crystal & space group & theory & B_0 [GPa] & measured \\
\hline
trigonal SnSi2CGe2 & P3m1 & PET-OMat-S (machine-learned potential) & 81 & - \\
tetragonal HfTaC2 & P4/mmm & PET-OMAD-S (machine-learned potential) & 268 & - \\
rhombohedral InGaS3 & R32 & SevenNet-l3i5 (machine-learned potential) & 77 & - \\
rhombohedral aluminium sulphide & R-3c & PBEsol & 103 & - \\
triclinic Al2InGa3As2N4 & P1 & PBEsol & 130 & - \\
tetragonal In3PAs2 & I-4m2 & PET-OMat-S (machine-learned potential) & 51 & - \\
MgZnSc4S8 & F-43m & MACE-MPA-0 (machine-learned potential) & 71 & - \\
Al4AsP2Sb & Pmm2 & PBE & 68 & - \\
tetragonal Sc2CN & P4/mmm & MACE-MPA-0 (machine-learned potential) & 164 & - \\
tetragonal BaCa2NBi & P4/mmm & PBEsol & 49 & - \\
monoclinic In4GaAlAs2P4 & Cm & PET-OMAD-S (machine-learned potential) & 65 & - \\
trigonal ordered W0.5Mo0.5Al5 & P312 & PBEsol & 130 & - \\
monoclinic ordered Ge0.75Si0.25O2 & C2/m & PBEsol & 244 & - \\
cubic strontium zirconium oxide & - & PBE & 154 & SrZrO3 (Pnma): bulk modulus = 157 GPa (powder, quoted from McKnight et al. and Knight and Bull) \\
monoclinic Na2Bi2S3Te & Cm & PBE & 32 & - \\
tetragonal MnCoFe5Ni & P4/mmm & PET-OMat-S (machine-learned potential) & 151 & - \\